Calculated properties

SrAg6As2 [P4/mmm]; r²SCAN; atomic volume 20.1 Å³ per atom
WTaN2 [Imm2]; r2SCAN+SOC; atomic volume 10.5 Å³ per atom
GaZnCu2Te4 [I-4]; SevenNet-l3i5 (machine-learned potential); atomic volume 27.9 Å³ per atom
ordered HgSe0.75Te0.25 [R3m], +2% biaxial strain parallel to (0001); GGA-PBEsol; atomic volume 31.1 Å³ per atom
TlGdSe2 [R-3m]; HSE; atomic volume 29.8 Å³ per atom
Cd2BaP2 [P-3m1], -3% biaxial strain parallel to (11-20); r²SCAN; atomic volume 24.7 Å³ per atom
C6H5I2N [P2_12_12_1], +1% biaxial strain parallel to (010); CHGNet 0.3.0+D3(BJ) (machine-learned potential) (remark: doubtful: it relaxed to a cell whose proportions differ from the given one's by over 8%); atomic volume 14.3 Å³ per atom [lab value: unstrained C6H5I2N (P212121): volume = 14.58 Å³/atom (200 K, diffraction)]
LaPtNi3Pd [Imma]; SevenNet-0 (machine-learned potential); atomic volume 16.0 Å³ per atom
Al2Nb4CN [P-31m]; GGA-PBEsol; atomic volume 14.1 Å³ per atom
C48H20Cl4 [P-1]; PET-MAD-S 1.6+D3(BJ) (machine-learned potential); atomic volume 10.6 Å³ per atom [lab value: volume = 10.75 Å³/atom (200 K, diffraction)]
NiPdPtFe5 [Amm2], +0.5% biaxial strain parallel to (001); GGA-PBEsol; atomic volume 12.3 Å³ per atom
ordered Mg0.25Cd0.75S [I-42m]; r²SCAN; atomic volume 24.7 Å³ per atom
Cs2SnGeI6 [R3m]; PET-MAD-S 1.6 (machine-learned potential); atomic volume 46.0 Å³ per atom
L21-AlNi2Ti, -0.8% biaxial strain parallel to (001); MACE-MPA-0 (machine-learned potential); atomic volume 12.7 Å³ per atom
Y4CSeS [Imma]; PET-MAD-S 1.6 (machine-learned potential); atomic volume 23.9 Å³ per atom
orthorhombic WB, -1.2% biaxial strain parallel to (001); GGA-PBEsol; atomic volume 10.1 Å³ per atom [lab value: unstrained WB (I41/amd): volume = 10.27 Å³/atom (diffraction)]
ScLuNa2Te4 [P2/m]; HSE; atomic volume 30.0 Å³ per atom
Pb2NiSr [Cmcm]; GGA-PBEsol; atomic volume 26.0 Å³ per atom
Zn4Hg4SeSTe6 [P1], +3.6% biaxial strain parallel to (001); r²SCAN; atomic volume 31.2 Å³ per atom
WPSe5 [C2/c]; HSE; atomic volume 25.1 Å³ per atom
cinnabar HgTe, -2.4% [0001] uniaxial strain; GGA-PBEsol; atomic volume 29.8 Å³ per atom [lab value: unstrained HgTe (F-43m): volume = 33.70 Å³/atom (diffraction)]
Bi4Cu2Ag [R-3m]; r²SCAN; atomic volume 24.6 Å³ per atom
Ga2AlAg3S6 [P31m], P31m chemical order, 33% hetero-pairs; GGA-PBEsol; atomic volume 18.2 Å³ per atom
Al6ScBP8 [P3m1]; r²SCAN; atomic volume 20.1 Å³ per atom
Co3Ga2In2 [R-3m]; GGA-PBEsol; atomic volume 14.6 Å³ per atom
CdCu2Sc3 [P4/mmm]; WC; atomic volume 17.8 Å³ per atom
Zn5SeTe4 [I-4]; GGA-PBEsol; atomic volume 26.8 Å³ per atom
C14H12N2S4 [P-1], at p = 2 GPa; rVV10; atomic volume 10.1 Å³ per atom
RuO4 [I-42m]; HSE06+D3; atomic volume 16.7 Å³ per atom
Ni5Au6 [Immm]; GGA-PBEsol (remark: doubtful: it relaxed to a cell whose proportions differ from the given one's by over 8%); atomic volume 14.4 Å³ per atom
Mg3S2Te [P6_3mc]; HSE; atomic volume 25.9 Å³ per atom
InCu2SnBi [C2/m]; HSE; atomic volume 22.1 Å³ per atom